Calculated properties

SbGa3P4 (space group R3m) by GGA-PBEsol → volume 22.2 Å³ per atom
Cd₅SeTe₄ (space group #139) by rev-vdW-DF2 → lowest optical phonon at the zone centre (negative if imaginary) 25.81 cm⁻¹
KYSn₂O₆ (space group #123) by PET-OMAD-S (machine-learned potential) → volume 13.0 Å³ per atom
Ni₂PtPd (space group #12), -1% (001) biaxial strain by EAM (force field) → volume 12.7 Å³ per atom
SnZnSeTe (space group #156) by PBEsol+U+SOC → computed band gap 0.30 eV
Ca₄ZrO₆ (space group #167) by GGA-PBEsol → energy of formation -3.10 eV per atom
Hg₅STe₄ (space group #160) by GGA-PBEsol (remark: doubtful: it includes the strain energy of another functional's geometry) → energy of formation -0.10 eV per atom
Hf6TaC7 (space group R-3m) by GGA-PBEsol → volume 12.1 Å³ per atom
Al4TeSe2S (space group P3m1) by MACE-MPA-0+D3(BJ) (machine-learned potential) → volume 25.1 Å³ per atom
Mo4AlC3 (space group P63/mmc) by LDA → density of states within about 0.4 eV of the Fermi level 0.672 states/eV per atom
h-BN-type MgO by PW91 → volume 11.6 Å³ per atom [measured: MgO (Fm-3m): volume = 9.35 Å³/atom (300 K, diffraction)]
AlPS4 (space group I222) by MACE-MPA-0+D3(BJ) (machine-learned potential) (remark: doubtful: it relaxed to a cell whose proportions differ from the given one's by over 8%; without LO-TO splitting) → top optical phonon 570 cm⁻¹
Al₄HfGeSi₂O₁₄ (space group #8) by MACE-MPA-0 (machine-learned potential) (remark: without LO-TO splitting) → top optical phonon 1090 cm⁻¹
W3MoSe8 (space group P-6m2) by HSE06@PBE → computed smallest direct gap 1.934 eV
rock-salt HfN (space group Fm-3m) by MACE-MPA-0 (machine-learned potential) (remark: without LO-TO splitting) → top optical phonon 397 cm⁻¹
rock-salt LaS, at a pressure of 3 GPa by GGA-PBEsol → lattice constant a 5.744 Å, density 5.993 g/cm³, mean distance to the nearest neighbour 2.872 Å, shortest distance from La to its first shell of neighbours 2.872 Å, longest distance from La to its first shell of neighbours 2.872 Å, change in volume -3.073 % [measured: LaS (Fm-3m) at ambient pressure: a = 5.854 Å (diffraction); LaS (cubic, Fm-3m) at ambient pressure: density = 5.75 g/cm³]
ferroelectric LiTaO₃ (space group #161), +2.4% (0001) biaxial strain by GGA-PBEsol → energy relative to the unstrained cell 8.236 meV/atom, mean in-plane stress, positive in tension 5.040 GPa
VN (space group #194), at a pressure of 9 GPa by GGA-PBE → density of states at the Fermi level 0.480 states/eV per atom
alpha-GeTe (space group R3m), +0.8% biaxial strain in the (11-20) plane by LDA → hole mass (harmonic mean over directions) 0.142 m_e, energy relative to the unstrained cell 1.021 meV/atom, mean in-plane stress, positive in tension 0.773 GPa [measured: GeTe (R3m): hole mass = 0.3 m_e (2e+20 carriers per cm³, density-of-states)]
AlBP₂ (space group #187), at a pressure of 1.5 GPa by PBE+D3(BJ) → volume 14.3 Å³ per atom
WMoO6 (space group P4212) by GGA-PBEsol → mean electron mass 0.19 electron masses
Na₂CO₃ (space group #12), under uniaxial strain of +2% in the [001] direction by GGA-PBEsol → volume 11.6 Å³ per atom [measured: unstrained Na2CO3 (C2/m): volume = 11.39 Å³/atom (110 K, diffraction)]
Bi₅SbSeTe₈, 2D slab, uniaxial Δa/a0 = -0.75%, with a the shortest lattice vector by LDA → ionization potential 5.42 eV
AlB₃Sb₄ (space group #187) by PBE+D3(BJ) → density of states within about 0.2 eV of the Fermi level 0.320 states/eV per atom